DFT results

Sr2Mn2OSe2F2 (I4/mmm) / HSE / average volume per atom 18 Å3/atom
Rh10SnPb (C2/m), +2% uniaxial strain along [100] / r²SCAN+SOC / average volume per atom 15 Å3/atom
cubic AlN (#216) / TM / average volume per atom 10 Å3/atom; vs expt.: AlN (P63mc): volume 10.43 Å³/atom (diffraction)
rhombohedral Nb2Mo3Al (#166) / PET-OMat-S (machine-learned potential) / average volume per atom 17 Å3/atom
cubic SrCu2 (#227) / MS-PBEl / average volume per atom 20 Å3/atom
tetragonal BaAgGe (#129) / SOGGA / average volume per atom 26 Å3/atom
Ba2GeSe4 (P21/m) / PET-OMAD-S (machine-learned potential) / average volume per atom 30 Å3/atom; vs expt.: volume 30.72 Å³/atom (diffraction)
orthorhombic Cu2ZnGeS2Te2 (#42), 4 GPa / HSE / average volume per atom 22 Å3/atom
monoclinic YLu3Sb2S2 (#8) / HSE / average volume per atom 24 Å3/atom
monoclinic ordered HgBr1.5I0.5 (#8), 0.5 GPa / rVV10 / average volume per atom 33 Å3/atom
trigonal Sn5C (#156) / GGA-PBEsol / average volume per atom 28 Å3/atom
FeRhCoSi (F-43m), -2% uniaxial strain along [001] / r²SCAN+rVV10 / average volume per atom 12 Å3/atom
InSiTe2S (C2) / r²SCAN+D3(BJ)-ATM / average volume per atom 29 Å3/atom
hexagonal NbAu2 (#191) / sX-LDA / average volume per atom 17 Å3/atom; vs expt.: volume 16.89 Å³/atom (diffraction)
MgZnTe2 (P-4m2) / r²SCAN+D4 / average volume per atom 31 Å3/atom
tetragonal Zr3AgZn2 (#99) / MACE-MPA-0 (machine-learned potential) / average volume per atom 19 Å3/atom
monoclinic Ba3Zn2Sb4 (#12) / HSE12 / average volume per atom 34 Å3/atom
tetragonal ordered Ta0.5Nb0.5Au (#123) / LDA / average volume per atom 17 Å3/atom
rhombohedral B2Al5As4Sb3 (#160) / N12 / average volume per atom 22 Å3/atom
orthorhombic ordered Ba0.5Sr0.5PdGe3 (#38) / LDA / average volume per atom 20 Å3/atom
orthorhombic Hf3Ti2In (#65), 1.5 GPa / PET-MAD-S 1.6 (machine-learned potential) / average volume per atom 20 Å3/atom
LiScNiSi (F-43m), -1.2% biaxial strain in the (001) plane / Hartree-Fock / average volume per atom 14 Å3/atom
cubic IrPdCuGa (#216), +1% isotropic strain within the (001) plane / GGA-PBEsol / average volume per atom 13 Å3/atom
Zn2Cd3Te5 (I-4m2) / PET-OMat-S (machine-learned potential) / average volume per atom 34 Å3/atom